Q: What does rev-vdW-DF2 give for GeSnO₂ [No. 129]?
A: The mean electron mass is 0.29 electron masses.

Q: What does MACE-MPA-0 (machine-learned potential) give for KTaO3 [Cmcm]?
A: The energy of formation is -2.64 eV per atom.
Experimentally, KTaO3 (perovskite, Pm-3m) has a formation enthalpy of -1408 kJ/mol (powder, calorimetry).

Task: estimate the GFN1-xTB (tight binding) result for NbSi₃C₄ [No. 156].
Answer: density of states within about 0.2 eV of the Fermi level 0.593 states/eV per atom, shear modulus (Hill average) 83.35 GPa, Young's modulus (Hill average) 215.2 GPa, elastic constant C11 314.2 GPa, elastic constant C12 119.2 GPa and elastic constant C13 85.45 GPa

Q: What does vdW-DF-cx give for ScZnAlO₄ [No. 160] (remark: doubtful)?
A: The hole mass (harmonic mean over directions) is 1.931 m_e.